Simulation summary

Q: What does DFT-r2SCAN give for AlNa₂BO₄ in I-4?
A: The shear modulus is 61 GPa and the modulus of elasticity in tension is 154 GPa.

Task: estimate the DFT-r2SCAN result for RuMn₃Ta₂ in P6₃/mmc.
Answer: shear modulus 111 GPa and modulus of elasticity in tension 275 GPa

Task: estimate the DFT (LDA) result for the (001) InPd₂Ba surface in Pmmn.
Answer: E_vac − EF 2.43 eV

Q: What does DFT-r2SCAN give for AlNi₆Mn in P4/mmm?
A: The heat of formation is -0.30 eV/atom.

Task: estimate the DFT-HSE06 result for SbAsSe₃ in Pnma.
Answer: calculated minimum direct energy gap 0.98 eV

Q: What does PBEsol+DMFT at 600 K with a fixed double counting, paramagnetic give for BePt₂Fe in I4/mmm (double counting: fixed, bands: pbesol, kelvin: 600)?
A: The DMFT-calculated electronic gap of the paramagnet is 0.0 eV, the DMFT persistent local moment is 2.75 μB and the DMFT local moment μ_loc (instantaneous) is 2.904 μB.

Task: estimate the DFT-r2SCAN result for Rb2CN2 in C2/m.
Answer: atomic volume 20.7 A^3/atom

Task: estimate the DFT-r2SCAN result for AlAsO4 in I41md.
Answer: shear modulus 152 GPa and modulus of elasticity in tension 375 GPa

As measured, BaSbO3 (Fm-3m) has a smallest direct gap of 2.54 eV (breathing-distorted cubic perovskite, powder, 300 K, diffuse reflectance spectroscopy).
Task: estimate the DFT-HSE06 result for BaSbO₃ in Fm-3m.
Answer: calculated bandgap energy 1.45 eV

Q: What does r²SCAN+rVV10 give for the (001) SnSrLi₂Te₄ surface in I-42m?
A: The surface energy is 0.44 J/m^2.

Q: What does DFT-r2SCAN give for kaolinite Al₂Si₂O₉H₄?
A: The electronic part of the relative permittivity (εel) is 2.47.

Task: estimate the DFT-r2SCAN result for Mn2NiPtSb2 in R3m.
Answer: shear modulus 43 GPa and modulus of elasticity in tension 115 GPa

Experiment gives MnGe (P213) a band gap of 0 eV (a metal, no gap).
Q: What does DFT-r2SCAN give for MnGe (manganese monogermanide) in P6₃/mmc?
A: The calculated bandgap energy is 0.00 eV.

Q: What does DFT-r2SCAN give for the (0001) MnCoN₂ surface in R-3m?
A: The surface energy is 1.71 J/m^2.

Q: What does r²SCAN+rVV10 give for Si₃Te₂Se in P-3m1?
A: The calculated bandgap energy is 0.00 eV.

Task: estimate the r²SCAN+rVV10 result for the (10-10) facet of BaSnF₆ (barium hexafluorostannate) in R-3.
Answer: surface energy 0.50 J/m^2